Within DFT-LDA, Sr2MnO3 [Immm] (on the lattice of Sr2CuO3) is found to have a theoretical energy band gap of 0.00 eV.

Within r2SCAN50, Mg4Ta2O9 [P63/m] is found to have a theoretical energy band gap of 9.39 eV.

Within HSE06 hybrid DFT, NbVB₄ [Pmmm, No. 47] ((1,1) superlattice) is found to have a theoretical energy band gap of 0.00 eV.

Lu2InS [R-3m] was studied in DFT (PBEsol), where its theoretical energy band gap equals 0.00 eV.

Within HSE03, HfTiZn4 [Pmmm] is found to have a theoretical energy band gap of 0.00 eV.

CaCdZn₃Se₅ [Imm2, No. 44] was studied in HSE06 hybrid DFT, where its theoretical energy band gap equals 2.15 eV.

Within optB88-vdW, LuMn₂O₆ [P3̄1m, No. 162] is found to have a theoretical energy band gap of 0.00 eV.

Within HSE06 hybrid DFT, Zr₂InS₄ [P2/m, No. 10] is found to have a theoretical energy band gap of 0.00 eV.

chalcopyrite magnesium silicon phosphide (under 0.5 GPa pressure) was studied in MN15, where its theoretical energy band gap equals 3.16 eV. As measured, MgSiP2 (chalcopyrite, I-42d) at ambient pressure has a band gap of 2.34 eV (UV-vis-NIR transmittance).

Within DFT (PBEsol), Ni₃CuSn₂ [P6/mmm, No. 191] is found to have a theoretical energy band gap of 0.00 eV.

Within DFT-LDA, Pb₂SnSe₃ [P2₁/m, No. 11] (keeping the Pb₂SnS₃ lattice) is found to have a theoretical energy band gap of 0.00 eV. Experimentally, Pb2SnSe3 (alloy, Fm-3m) has a band gap of 0.1 eV (film, doped, 2 K, infrared Landau-level magneto-spectroscopy).

Within HSE06 hybrid DFT, Al₅NAs₄ [R3m, No. 160] is found to have a theoretical energy band gap of 0.53 eV.

Within optB86b-vdW, H₂SeCl [P1, No. 1] (under 4 GPa pressure) is found to have a theoretical energy band gap of 2.31 eV.

In₂AlPSb₂ [Cm, No. 8] was studied in mTASK, where its theoretical energy band gap equals 1.27 eV.

Within HSE06 hybrid DFT, Cu₂AlBS₄ [I4̄, No. 82] (+0.8% biaxial strain parallel to (001)) is found to have a theoretical energy band gap of 2.98 eV.

Within r2SCAN+D3(BJ)-ATM+SOC, Cd₃Zn₂Al [Cmmm, No. 65] is found to have a theoretical energy band gap of 0.00 eV.

CsNa₂RhCl₆ [R3̄, No. 148] (under 2 GPa pressure) was studied in MN12-SX, where its theoretical energy band gap equals 4.32 eV.

Within DFT-LDA, HfZrC2 [P4/mmm] is found to have a theoretical energy band gap of 0.00 eV.

Within DFT-LDA, CaMg3As2N6 [P1] is found to have a theoretical energy band gap of 2.58 eV.

Within vdW-DF3-opt2, HfO2 [C2/m] is found to have a theoretical energy band gap of 4.93 eV. Experiment gives HfO2 (phase not stated) a band gap of 5.8 eV (approximate value).

Within DSH, HfZrGe₂O₈ [I4̄m2, No. 119] is found to have a theoretical energy band gap of 7.65 eV.

MgTaPd₆ [P4/mmm, No. 123] was studied in SG4, where its theoretical energy band gap equals 0.00 eV.

Sc₂MoO₆ [I4̄2m, No. 121] was studied in vdW-DF-cx, where its theoretical energy band gap equals 3.16 eV.

Li₄CuNBrCl [Imm2, No. 44] (-0.5% biaxial strain parallel to (010)) was studied in DFT (PBEsol), where its theoretical energy band gap equals 1.05 eV.